Simulation summary

* GaS in #160: DFT-PBE calculated minimum direct energy gap 1.638 eV; vs lab value: GaS (P63/mmc): smallest direct gap = 2.92 eV (modulated reflectance at room temperature)
* monoclinic CsHSO4, [100] axis strained uniaxially by -0.8%: SevenNet-0 (machine-learned potential) E_strain 0.063 meV atom⁻¹, uniaxial stress (+ tensile, − compressive) -0.153 GPa
* In2GeSiO7 in Cm, +1% biaxial strain in the (010) plane: DFT-PBEsol average electron effective mass 0.29 m_0
* ilmenite-type MgGeO3 in R-3: rigid-ion Morse (force field) Voigt–Reuss–Hill shear modulus 91.35 GPa, Young's modulus (Voigt–Reuss–Hill average) 235.8 GPa, elastic constant C11 379.0 GPa, elastic constant C12 145.8 GPa, elastic constant C13 89.96 GPa, elastic constant C33 304.4 GPa
* Nb2Se3Te in #156, (0001) biaxial strain, ε = +1%: PBE+D3(BJ) out-of-plane strain normal to (0001) -0.495 %
* InAlP2 in #115: GFN1-xTB (tight binding) cell volume per atom 23.8 Å^3/atom
* wurtzite GaN in P63mc, at 16 GPa: DFT-PBEsol a-axis length 3.105 Å, unit-cell parameter c 5.062 Å, mass per unit volume 6.580 g/cm³, average nearest-neighbor distance ⟨dNN⟩ 1.899 Å, shortest center-to-vertex distance in the Ga coordination polyhedron 1.899 Å, maximum distance from Ga to its first-shell neighbors 1.905 Å; vs lab value: GaN (hexagonal, P63mc) at ambient pressure: a = 3.18, c = 5.166 Å, density = 6.07 g/cm³
* InAl3N4 in #156: DFT-PBEsol cell volume per atom 11.6 Å^3/atom
* cubic BiFeO3: revPBE magnetization M 0.58 μ_B/atom; vs lab value: BiFeO3 (perovskite): saturation moment per atom = 0.01 μB (in a saturating field, 5 K, weak ferromagnetism of canted antiferromagnet, epitaxial film, SQUID magnetometry)
* W2MoS3Se3, 2D sheet, strained +3% along both in-plane axes: GFN1-xTB (tight binding) calculated minimum direct energy gap 1.468 eV
* tetragonal perovskite PbTiO3, (110) biaxial strain, ε = -2.4%: DFT-HSE06 (remark: doubtful: it includes the strain energy of another functional's geometry) E_strain 1.885 meV atom⁻¹
* PtAg2Cu3 in #99: DFT-PBEsol (remark: doubtful: it includes the strain energy of another functional's geometry) formation energy from the elements 0.01 eV per atom